DFT results

HISS run on monoclinic I6 Lu1 Sb1 [C2] finished: theoretical band gap = 3.4 eV
r2SCAN run on Br6 Ca2 Mn1, 2D slab finished: electron affinity = 3.7 eV
LDA run on triclinic Ga2 N1 P1 [P1], P-site S (site 2 of 2), sublattice concentration 1/8 (remark: doubtful: it includes the strain energy of another functional's geometry) finished: substitution energy = -0.4 eV
r2SCAN run on copper(II) tetracyanoborate, neutral C-site vacancy (site 1 of 3) in a sheet, simulation box of 19 atoms finished: net spin moment of the cell = 3 μB, largest spin moment on one atom = 1.185 μB
HSE06 run on tetragonal As4 Be1 Ge2 Zn1 [I-42m], As-site Te, sublattice concentration 1/16 finished: theoretical widest gap near the Fermi level = 0.373 eV, theoretical gap between filled and empty levels = 0.000 eV
HSE03 run on orthorhombic copper germanate, 2D slab, thickness 1 layer (remark: not the ground state) finished: theoretical band gap = 3.0 eV [lab value: bulk CuGeO3 (orthorhombic chain germanate, Pmma): band gap = 3.5 eV (optical absorption)]
LDA run on tetragonal Ag5 Au4 [I4/mmm], (110) slab, 12.2 Å thin film (remark: doubtful: it includes the strain energy of another functional's geometry) finished: surface energy = 1.3 J/m²
N12 run on trigonal C2 S2 Y1 Zr3 [P3m1], C-site P (next to 6 Zr), sublattice concentration 1/8 (remark: doubtful: it includes the strain energy of another functional's geometry) finished: substitution energy = -0.6 eV